LaYGa2O6 in P4/mmm
functional: GGA-PBE
remark: doubtful
direction-averaged hole mass m<sub>h</sub> (harmonic mean): 0.945 m₀

barium palladium phosphide BaPd<sub>2</sub>P<sub>2</sub> in I4/mmm, C2/m symmetry prior to optimization
functional: r²SCAN
remark: doubtful
density of states within about 0.2 eV of the Fermi energy: 0.313 states/eV per atom

Cd<sub>3</sub>Hg<sub>3</sub>S<sub>4</sub>Se<sub>2</sub> in Cm, -0.8% uniaxial strain parallel to [100]
functional: GGA-PBEsol
longest Se bond length in the first coordination shell: 2.652 Å
avg. transverse strain ε<sub>T</sub>: 0.294 %

ordered Ga<sub>0.5</sub>Al<sub>0.5</sub>As<sub>0.5</sub>Sb<sub>0.5</sub> in R3m, biaxial ε<sub>∥</sub> = +0.8%, (0001) plane
functional: PET-OMAD-S (machine-learned potential)
strain energy: 1.138 meV/atom
mean in-plane stress (negative in compression): 0.887 GPa

LaScAl2O6 in P4/nbm
functional: GGA-PBEsol
direction-averaged hole mass m<sub>h</sub> (harmonic mean): 2.107 m₀

Sc₂BiAl₃O₉ in Cmmm, lattice parameters set to Sc₂YAl₃O₉ values
functional: GGA-PBE
average distance from each atom to its closest neighbor: 1.927 Å
⟨d<sub>NN</sub>⟩ (Bi site, 20-fold coordination): 2.869 Å

ordered Si<sub>0.5</sub>Ge<sub>0.5</sub> in P-6m2, biaxial ε<sub>∥</sub> = -1%, (10-10) plane
functional: GGA-PBEsol
atomic volume: 21.1 Å3/atom

lead selenide, sheet, using the SnSe cell parameters
functional: GGA-PBE
remark: doubtful: a control may not isolate what it is meant to, or may not be quite as described
conduction band minimum below the vacuum level: 3.33 eV

manganese nickel gold germanide Mn<sub>2</sub>Ni<sub>2</sub>Au<sub>2</sub>Ge<sub>7</sub> in C2/m
functional: GGA-PBE
a: 13.64 Å
unit-cell parameter b: 3.866 Å
lattice constant c: 8.605 Å
conventional-cell β: 108.8 °

Ti3S5Te, sheet
functional: GGA-PBE
formation energy from the elements: -1.22 eV per atom

BaCu3Ga4 in P4/mmm, +1% biaxial strain in the (001) plane
functional: WC
density of states within about 0.2 eV of the Fermi energy: 0.443 states/eV per atom

GeSi<sub>2</sub>O<sub>6</sub> in C222, biaxial ε<sub>∥</sub> = +1.2%, (001) plane
functional: GGA-PBE
calculated lowest direct band-gap energy E<sub>dir</sub>: 4.715 eV

AlGa<sub>2</sub>BN<sub>4</sub> in Pm
functional: GGA-PBE
wavenumber of the lowest-lying optical phonon at the Brillouin zone centre (negative if imaginary): -125.7 cm-1

epsilon-dititanium nitride, biaxial ε<sub>∥</sub> = -0.8%, (001) plane
functional: MACE-MPA-0 (machine-learned potential)
strain energy: 1.943 meV/atom
mean in-plane stress (negative in compression): -3.214 GPa

orthorhombic yttrium chromite, biaxial ε<sub>∥</sub> = +2%, (100) plane
functional: GGA-PBE
remark: not the ground state
net magnetic moment μ: 0.60 μB/atom

cubic perovskite lead titanate
functional: GGA-PBE
isotropic shear modulus μ (Hill approximation): 90.84 GPa
modulus of elasticity (Hill average): 232.0 GPa
elastic modulus C<sub>11</sub>: 284.4 GPa
elastic modulus C<sub>12</sub>: 118.0 GPa
elastic modulus C<sub>44</sub>: 96.30 GPa
measured: C11 = 234 GPa (cubic paraelectric, 783 K), C44 = 62 GPa (cubic paraelectric, 783 K); PbTiO3 (P4mm): Young's modulus = 81 GPa (298 K)

SnSSe, sheet
functional: r²SCAN
remark: doubtful
conduction band minimum below the vacuum level: 5.36 eV

ordered Ga<sub>0.5</sub>Al<sub>0.5</sub>N in R3m, -0.75% uniaxial strain parallel to [11-20]
functional: PBE0@PBE
calculated lowest direct band-gap energy E<sub>dir</sub>: 4.660 eV

AgCu<sub>5</sub>Sn<sub>2</sub> intermetallic in Pm, biaxial ε<sub>∥</sub> = -0.5%, (001) plane
functional: SevenNet-0 (machine-learned potential)
atomic volume: 15.3 Å3/atom

ordered In<sub>0.75</sub>Ga<sub>0.25</sub>P in P-43m
functional: DFT-LDA
formation energy from the elements: -0.26 eV per atom

rock-salt potassium chloride, biaxial ε<sub>∥</sub> = -3.6%, (001) plane
functional: PBE+D3(BJ)
calculated electronic band gap: 5.54 eV
measured: unstrained KCl (Fm-3m): band gap = 8.5 eV

LiAg2Al in P4/mmm, P4/mmm order with 33% unlike pairs
functional: PBEsol+D3(BJ)
remark: doubtful: it includes the strain energy of another functional's geometry
relative energy E<sub>rel</sub> (reference: Fm-3m ordering): 80.79 meV/atom

B2 MgLi in Pm-3m
functional: GGA-PBE
D<sub>calc</sub>: 1.288 g/cm3
average distance from each atom to its closest neighbor: 2.969 Å
a: 3.428 Å
⟨d<sub>NN</sub>⟩ (Li site, 8-fold coordination): 2.969 Å

TaVO5 in P21/m
functional: optB86b-vdW
atomic volume: 13.0 Å3/atom
measured: TaVO5 (Pnma): volume = 16.19 Å³/atom (diffraction)

zirconium monochloride, sheet
functional: GGA-PBEsol
remark: without LO-TO splitting
highest-frequency Γ mode without LO–TO splitting: 305 cm-1

ordered HfNiGe<sub>0.5</sub>Si<sub>1.5</sub> in Pm, +2% uniaxial strain parallel to [100]
functional: GGA-PBE
density of states within about 0.2 eV of the Fermi energy: 0.532 states/eV per atom
strain energy: 2.511 meV/atom
uniaxial tensile stress (negative in compression): 2.120 GPa

Mg2TiSiO6 in R3, +2% uniaxial strain along [0001]
functional: rigid-ion Morse (force field)
remark: without LO-TO splitting
highest-frequency Γ mode without LO–TO splitting: 842 cm-1

zinc tin oxide ZnSnO<sub>2</sub> in P4mm
functional: DFT-LDA
calculated electronic band gap: 1.47 eV

barium silver zirconium telluride BaAg<sub>2</sub>ZrTe<sub>4</sub> in Cmm2
functional: GGA-PBE
wavenumber of the lowest-lying optical phonon at the Brillouin zone centre (negative if imaginary): 21.54 cm-1

vanadium gallium oxide V<sub>4</sub>GaO<sub>8</sub> in F-43m
functional: GGA-PBEsol
density of states within about 0.4 eV of the Fermi energy: 0.579 states/eV per atom

TiNbRu<sub>4</sub>Al<sub>2</sub> intermetallic in P4/mmm, biaxial ε<sub>∥</sub> = +1%, (001) plane
functional: vdW-DF
atomic volume: 15.2 Å3/atom

epsilon-TiH2 in I4/mmm
functional: PET-OMat-S (machine-learned potential)
isotropic shear modulus μ (Hill approximation): 9.29 GPa
modulus of elasticity (Hill average): 27.22 GPa
elastic modulus C<sub>11</sub>: 207.6 GPa
elastic modulus C<sub>12</sub>: 103.4 GPa
elastic modulus C<sub>13</sub>: 111.9 GPa
elastic modulus C<sub>33</sub>: 133.3 GPa